Cs₂AgCrCl₆ in P3̄m1 | DFT (LDA) | net magnetic moment μ 0.3 μB/atom
CoAu₂Ag in Pmm2, +1% biaxial strain in the (001) plane | DFT (LDA) | net magnetic moment μ 0.4 μB/atom
RhCoPd₂ in C2/m | DFT-r2SCAN | net magnetic moment μ 1.0 μB/atom
bcc Fe, -2.4% uniaxial strain along [001] | DFT-PBEsol | net magnetic moment μ 2.1 μB/atom [observed: unstrained Fe (Im-3m): saturation moment per atom = 2.22 μB (bulk)]
Mn3Cu2TeO8 in R-3m | PBE+U | net magnetic moment μ 0.9 μB/atom
Fe₂Pt₃Ni₃ in P4mm, -1% uniaxial strain along [001] | DFT-PBEsol | net magnetic moment μ 1.2 μB/atom
CoCrS₂Br₂, atomically thin sheet | revPBE | net magnetic moment μ 0.5 μB/atom
LiCuVO₄ in Imma, -4.5% biaxial strain in the (010) plane | DFT-PBE | net magnetic moment μ 0.1 μB/atom [observed: unstrained LiCuVO4 (Imma): saturation moment per atom = 0.1643 μB (single crystal, in a saturating field, along c, 1.3 K, pulsed-field magnetisation)]
spinel FeCr2S4 in Fd-3m, at 2 GPa | vdW-DF-cx | net magnetic moment μ 0.3 μB/atom [observed: FeCr2S4 (spinel, Fd-3m) at ambient pressure: saturation moment per atom = 0.214 μB]
MnGaNbO₅ in C2/c | DFT-r2SCAN | net magnetic moment μ 0.0 μB/atom
C14 ScFe2 in P63/mmc, -3% biaxial strain in the (10-10) plane, other dimensions held | DFT-PBE | net magnetic moment μ 0.7 μB/atom [observed: ScFe2 (P63/mmc): net moment = 0.773 μB/atom (at 4 K, from magnetisation isotherms, on a powder)]
CdMnSe2 in P3m1, on the lattice of CdZnSe2 | DFT-PBEsol | net magnetic moment μ 1.2 μB/atom
YCr₂SbO₆ in C2/c | PBE+U | net magnetic moment μ 0.0 μB/atom
Sr₈VGe₂O₁₄ in C2 | DFT-r2SCAN | net magnetic moment μ 0.0 μB/atom
Cr₃WSb₄ in P2/m | DFT-PBEsol | net magnetic moment μ 1.0 μB/atom
NiCu in P4/nmm | DFT-PBE | net magnetic moment μ 0.2 μB/atom
rhombohedral LaFeO3 in R-3c, -4.5% biaxial strain in the (0001) plane | DFT-PBEsol | net magnetic moment μ 0.0 μB/atom [observed: unstrained LaFeO3 (orthorhombic perovskite, Pnma): saturation moment per atom = 0.0088 μB (single crystal, in a saturating field, weak ferromagnetic moment of canted antiferromagnet)]
VFeO3 in R3, on the lattice of CrFeO3 | DFT-PBEsol | net magnetic moment μ 0.0 μB/atom [observed: unstrained VFeO3 (phase not stated): saturation moment per atom = 0.03 μB (4.2 K, at 11 kG, weak net moment, vibrating coil magnetometer)]
cubic NdAlO₃, on the lattice of GdAlO3 | r²SCAN+rVV10 | net magnetic moment μ 0.6 μB/atom
Rb₄VS₄ in P4̄3m, +1% biaxial strain in the (110) plane | DFT-PBE | net magnetic moment μ 0.1 μB/atom
CaVFeO₄ in Pnma | PBE+U | net magnetic moment μ 0.0 μB/atom
cubic perovskite KMnF₃ | WC | net magnetic moment μ 0.0 μB/atom
PtNi in Pmmn | DFT-PBEsol | net magnetic moment μ 0.5 μB/atom [observed: PtNi (disordered, Fm-3m): saturation moment per atom = 0.25 μB (disordered, vibrating sample magnetometer)]
AgCrAs2O7 in C2 | DFT-r2SCAN | net magnetic moment μ 0.3 μB/atom